1. CaRuPb2O6 (R-3): OFR2 calculated energy band gap 0.00 eV
2. rhombohedral W2NbC2 (#166): DFT-HSE06 calculated energy band gap 0.00 eV
3. Ru2CdAl3 (Cmmm): SevenNet-l3i5 (machine-learned potential) (remark: doubtful: the cell is unstable against strain in DFT) B0 149 GPa
4. monoclinic Pd2LaSrAs2 (#12): PET-OMat-S (machine-learned potential) cell volume per atom 23.5 Å³/atom
5. stannite InZn2CuS4 (#121), uniaxially strained by +0.8% along [110]: DFT-PBEsol lowest zone-center optical phonon frequency (negative if imaginary) 81.40 cm⁻¹
6. tetragonal NiMoSi2 (#129): WC density of states N(E) averaged over approximately EF ± 0.2 eV 0.231 states/eV per atom
7. trigonal ZnS (#156), -1% (10-10) biaxial strain: DD-r2SCANH calculated energy band gap 3.94 eV; vs measured: unstrained ZnS (zinc blende, F-43m): band gap = 3.7 eV
8. monoclinic MgSr5O6 (#12): DFT-r2SCAN (remark: doubtful) hole eff. mass (directional harmonic avg.) 0.925 m0
9. monoclinic SnAlTiPbO6 (#6): SevenNet-l3i5 (machine-learned potential) cell volume per atom 13.0 Å³/atom
10. rhombohedral Al5W (#155): SOGGA cell volume per atom 15.1 Å³/atom
11. trigonal HfAs2O6F2 (#164), in the unit cell of HfP2O6F2: SevenNet-l3i5+D3(BJ) (machine-learned potential) (remark: without LO-TO splitting) ω_max(Γ) 1064 cm⁻¹
12. orthorhombic tridymite (SiO2) (#20), -0.5% (001) biaxial strain: PET-OMat-S (machine-learned potential) cell volume per atom 15.5 Å³/atom; vs measured: unstrained SiO2 (C2221): volume = 15.08 Å³/atom (diffraction)